Simulation summary

| compound | symmetry | theory | a-axis length [Å] | experimental value |
|---|---|---|---|---|
| Pd2TiIn | Fm-3m, no. 225 | revTPSS | 6.362 | a = 6.365 Å |